First-principles data

SrRuO3 (Cmcm) / PBE / average volume per atom: 12.3 Å³ per atom; vs experiment: SrRuO3 (Pnma): volume = 12.08 Å³/atom (diffraction)
Al4C (R-3m) / SevenNet-l3i5 (machine-learned potential) / average volume per atom: 19.8 Å³ per atom
B4AlSbAs4 (Cm) / PET-OMAD-S (machine-learned potential) / average volume per atom: 16.1 Å³ per atom
MoV3O8 (Cm) / PBE / average volume per atom: 12.0 Å³ per atom
Ag2GeS3 (Cmc21) / PBE / average volume per atom: 23.0 Å³ per atom; vs experiment: volume = 22.06 Å³/atom (diffraction)
CaF2 (Fm-3m) / PBE / average volume per atom: 13.9 Å³ per atom; vs experiment: volume = 13.59 Å³/atom (diffraction)
V4Fe4BiAs3 (P-43m) / PBEsol / average volume per atom: 14.2 Å³ per atom
Hf3SnSi2Ge2O16 (Pmm2) / PBE / average volume per atom: 10.9 Å³ per atom
BaPbTiSnO6 (Imm2) / vdW-DF / average volume per atom: 15.9 Å³ per atom
Nb6CN2 (P-31m) / PET-OMat-S (machine-learned potential) / average volume per atom: 14.0 Å³ per atom
Cu3Au-type PdAu3 / PET-MAD-S 1.6 (machine-learned potential) / average volume per atom: 17.1 Å³ per atom
MnNiZn2 (P4/mmm) / LDA / average volume per atom: 11.6 Å³ per atom
TiSnO4 (I-4m2) / MACE-MPA-0 (machine-learned potential) / average volume per atom: 13.0 Å³ per atom
Sb2S3 (Pnma) / PBE+D3(BJ) / average volume per atom: 23.4 Å³ per atom; vs experiment: volume = 24.41 Å³/atom (diffraction)
Ti3NbLi4 (Im-3m) / SevenNet-0 (machine-learned potential) / average volume per atom: 14.2 Å³ per atom
IrSbTe (Pca21) / PET-OMat-S (machine-learned potential) / average volume per atom: 22.6 Å³ per atom
In2GaN3 (Cm) / r2SCAN+D3(BJ)-ATM / average volume per atom: 14.0 Å³ per atom
Si2SnGe (P21/m) / PET-MAD-S 1.6 (machine-learned potential) / average volume per atom: 24.3 Å³ per atom
ordered Sc0.25Al0.75N (P-43m) / PBE / average volume per atom: 11.6 Å³ per atom
TiSiN2O (Cc) / MACE-MPA-0 (machine-learned potential) / average volume per atom: 14.4 Å³ per atom
ZrO2 (Pca21) / SevenNet-l3i5 (machine-learned potential) / average volume per atom: 11.8 Å³ per atom; vs experiment: volume = 11.28 Å³/atom (diffraction)
ordered Ge1.5Si1.5N4 (P-6) / PBEsol / average volume per atom: 11.4 Å³ per atom
Sn2Sb2Se5 (Cm) / PET-OMat-S (machine-learned potential) / average volume per atom: 29.4 Å³ per atom
Na12Au2CuAgO8 (Amm2) / MACE-MPA-0 (machine-learned potential) / average volume per atom: 18.3 Å³ per atom